Calculated properties

At the DFT-LDA level, CaMgZnAl (F-43m) (at 1.5 GPa) shows a mean atomic volume of 19 Å³/atom.
At the EAM (force field) level, PtAl7 (No. 12) shows a mean atomic volume of 16 Å³/atom.
According to HSE06 hybrid DFT, ordered Ga2Te2.5Se0.5 (No. 1) has a mean atomic volume of 31 Å³/atom.
At the r2SCAN meta-GGA level, MgHg2Te3 (No. 44) (at 2 GPa) shows a mean atomic volume of 33 Å³/atom.
At the r2SCAN meta-GGA level, Ta4NbWC3 (No. 156) shows a mean atomic volume of 14 Å³/atom.
According to DFT (PBEsol), BeZnTe2 (P-4m2) (+1.5% uniaxial strain along [001]) has a mean atomic volume of 25 Å³/atom.
At the DFT-LDA level, WC-type zirconium monosulfide (No. 187) (-1% biaxial strain in the (10-10) plane) shows a mean atomic volume of 17 Å³/atom. When unstrained ZrS (P4/nmm) is measured, the volume is 19.88 Å³/atom (diffraction).
According to r2SCAN meta-GGA, ZrV4W (No. 216) has a mean atomic volume of 15 Å³/atom.
According to HSE06 hybrid DFT, Nb3Ni (No. 223) has a mean atomic volume of 16 Å³/atom.
At the r2SCAN-L level, PbPtO4 (P2/m) shows a mean atomic volume of 13 Å³/atom.
At the SevenNet-l3i5 (machine-learned potential) level, BaAg2As2 (I4/mmm) shows a mean atomic volume of 24 Å³/atom. When it is measured, the volume is 23.02 Å³/atom (295 K, diffraction).
According to r2SCAN meta-GGA, SrBi2O6 (No. 162) has a mean atomic volume of 16 Å³/atom. In experiments on SrBi2O6 (P-31m), the volume is 15.77 Å³/atom (diffraction).
At the PET-OMat-S (machine-learned potential) level, Al3BP3As (No. 25) (+0.5% biaxial strain in the (001) plane) shows a mean atomic volume of 19 Å³/atom.
According to HSE06 hybrid DFT, Hf3Sn (No. 194) has a mean atomic volume of 22 Å³/atom.
At the MACE-MPA-0 (machine-learned potential) level, Nb2WO8 (No. 8) shows a mean atomic volume of 15 Å³/atom.
At the mBEEF level, SrRh2B2N (No. 139) (at 5 GPa) shows a mean atomic volume of 12 Å³/atom.
At the SevenNet-l3i5 (machine-learned potential) level, ordered CsCo2Se1.5S0.5 (No. 38) shows a mean atomic volume of 22 Å³/atom.
According to optB88-vdW, SrCa2As2 (No. 164) (-2.4% biaxial strain in the (0001) plane) has a mean atomic volume of 30 Å³/atom.
According to DFT (PBEsol), SrYAgSSe2 (No. 63) has a mean atomic volume of 24 Å³/atom.
According to SOGGA, Pd4InGaAl4 (C2/m) (-3% uniaxial strain along [001]) has a mean atomic volume of 16 Å³/atom.
At the HSE06+D3(BJ) level, BiAsSeTe2 (No. 10) shows a mean atomic volume of 28 Å³/atom.
According to HSE06 hybrid DFT, zinc blende boron monoarsenide (-1.5% uniaxial strain along [001]) has a mean atomic volume of 13 Å³/atom. In experiments on unstrained BAs (F-43m), the volume is 13.63 Å³/atom (diffraction).
According to GFN1-xTB (tight binding), zinc blende Si0.5Ge0.5 has a mean atomic volume of 23 Å³/atom.
According to HSE06 hybrid DFT, WMo2Ru2 (No. 42) has a mean atomic volume of 15 Å³/atom.